Calculated properties

W3MoTe8 (No. 25)
functional: HSE06@PBE
computed lowest direct bandgap: 1.291 eV

WMoSe4, nanosheet
functional: DFT (PBEsol)
computed Eg: 1.5 eV

Mg3PAs (Pmm2)
functional: DFT (PBE)
remark: doubtful
mh* (harmonic average over directions): 0.351 m_0

CaPtGa (No. 62), uniaxially strained by +2% along [100]
functional: DFT (PBEsol)
atomic volume: 20 A^3/atom
measured: unstrained CaPtGa (Pnma): volume = 20.14 Å³/atom (diffraction)

Mg2AsCl (No. 156), biaxial ε∥ = -2.4%, (0001) plane
functional: HSE06@PBE
computed lowest direct bandgap: 1.788 eV

In2Ga3AlP6 (No. 156)
functional: PBE0
computed Eg: 2.2 eV

InAl2P3 (Pmm2), +2% uniaxial strain along [010]
functional: MACE-MPA-0 (machine-learned potential)
atomic volume: 23 A^3/atom

rhodochrosite (MnCO3) (No. 167), biaxial ε∥ = -1%, (10-10) plane
functional: DFT (PBEsol)
magnetic moment per atom: 0.0 μ_B/atom

In5Sb4Bi (Imm2), -1.5% biaxial strain in the (001) plane
functional: DFT (PBEsol)
strain energy: 2.771 meV/atom
mean in-plane stress σ∥ (positive = tensile): -0.862 GPa

PbCrO3 (Pm-3m)
functional: r2SCAN meta-GGA
remark: not the ground state
computed Eg: 0.0 eV

Ti2WNiSi4 (No. 6), biaxial ε∥ = +2.4%, (001) plane
functional: DFT (PBEsol)
longest center-to-vertex distance in the W coordination polyhedron: 3.271 Å
out-of-plane strain normal to (001): -2.941 %

SnSSe (C2/m), -0.75% uniaxial strain along [010]
functional: PBE+D3(BJ)
longest center-to-vertex distance in the Se coordination polyhedron: 2.721 Å
average transverse strain: 0.242 %